Calculated properties

rock-salt NaBr (Fm-3m) | BEEF-vdW | bulk modulus B_0 19 GPa; vs experimental value: bulk modulus 19 GPa (cubic, 293 K, polycrystalline average calculated from single-crystal elastic data)
delafossite copper indium oxide | revPBE | maximum Gamma-point phonon wavenumber with the LO-TO correction 646 1/cm
iodine(I) chloride (ICl) (#14) | B3LYP (remark: it relaxed far from the starting structure) | volume 118 A^3/atom; vs experimental value: volume 35.72 Å³/atom (diffraction)
wurtz-kesterite Li2ZnSnSe4 | HSEsol | a 6.667 Å | b 7.005 Å | lattice parameter c 10.642 Å | lattice angle β 128.73 °; vs experimental value: a = 6.685, b = 7.03 Å (single crystal, 296 K, single-crystal X-ray diffraction, on the paper's own axes)
γ-TiAl (P4/mmm), on the r2SCAN structure | RPA | bulk modulus B_0 111 GPa; vs experimental value: TiAl (γ, P4/mmm): bulk modulus 111 GPa
BST 50/50 (BaSrTi2O6) (#225) | SCAN | E_form -3.5 eV atom⁻¹
HfRh (Pm-3m) | RPBE | volume 18 A^3/atom; vs experimental value: volume 16.80 Å³/atom (diffraction)
brucite MDH | r²SCAN+D3 | high-frequency relative permittivity 2.53; vs experimental value: electronic permittivity 2.5 (brucite, single crystal, along c, square of measured refractive index)